Computed values

We ran DFT (LDA) on Mo2Se3Te (space group P3m1) (-0.8% biaxial strain in the (0001) plane) and found that its average electron effective mass is 0.55 m_0.
When the bismuth manganese aluminum oxide Bi2MnAlO6 (space group I4/m) is calculated with DFT (LDA), the E_f is -2.0 eV atom⁻¹.
When cubic BaTiO3 (space group Pm-3m) (+1% uniaxial strain along [111]) is calculated with DFT-PBE, the hole effective mass (harmonic mean over directions) is 1.151 m_0, the E_strained − E_unstrained is 1.080 meV per atom and the σ (uniaxial, tension positive) is 2.829 GPa.
We ran PBE+U on YBi3Cr4O14 (space group R-3m) and found that its a-axis length is 7.221 Å and its cell parameter along the c axis is 17.71 Å.
We ran r²SCAN+rVV10 on Ti3Ta3Ru4Cu2 intermetallic (space group P-3m1) (+1.2% biaxial strain in the (0001) plane) (remark: doubtful: the average over energy may be far from the value at the Fermi level itself, and can even change the other way) and found that its density of states within about 0.4 eV of the Fermi energy is 0.524 states/eV per atom.
When GaB3N4 (space group Imm2) (at 3 GPa) is calculated with r²SCAN+D3(BJ), the atomic volume is 10 Å3/atom.
When Ni3PSn2Cl (space group R3m) (+2% uniaxial strain along [11-20], other dimensions held) is calculated with DFT-PBE, the theoretical bandgap is 0.0 eV.
When the barium zirconium tin oxide Ba2ZrSnO6 (space group P4/mmm) (at 8 GPa) is calculated with MACE-MPA-0 (machine-learned potential), the atomic volume is 14 Å3/atom.
When perovskite RbMnF3 (space group Pm-3m) is calculated with DFT-HSE06, the theoretical bandgap is 5.5 eV.
When InScN2 (space group Cm) is calculated with GW (G0W0@PBEsol), the theoretical bandgap is 2.3 eV.
We ran DFT-PBE on the magnesium zinc oxide MgZnO2 (space group Pmn2_1) and found that its a-axis length is 3.299 Å, its lattice parameter b is 11.38 Å, its cell parameter along the c axis is 5.227 Å, its density ρ is 4.120 g/cm3, its mean nearest-neighbour distance is 1.991 Å and its d_min(Zn–any atom) is 1.992 Å.
When TiNbCSi (space group R3m) is calculated with DFT-PBEsol, the density of states within about 0.2 eV of the Fermi energy is 0.588 states/eV per atom and the mean carrier speed at the Fermi energy is 4.270 10⁵ m/s.
When the gallium aluminum arsenide Ga2AlAs3 (space group P3m1) (+2% uniaxial strain along [11-20]) is calculated with DFT (LDA) (remark: without LO-TO splitting), the top zone-centre optical mode is 370 1/cm.
When the indium gallium aluminum phosphide InGa3Al2P6 (space group Cm) is calculated with MACE-MPA-0 (machine-learned potential), the atomic volume is 22 Å3/atom.
Experiment gives unstrained Ba2ZrTiO6 (alloy, Pm-3m) a band gap of 3.3 eV (diffuse reflectance). We ran AM05 on the barium zirconium titanium oxide Ba2ZrTiO6 (space group P4mm) (+1.5% biaxial strain in the (001) plane) and found that its theoretical bandgap is 2.3 eV.
We ran DFT-r2SCAN on the hafnium zirconium tantalum nitride Hf2Zr3TaN6 (space group P3m1) and found that its density of states within about 0.4 eV of the Fermi energy is 0.274 states/eV per atom.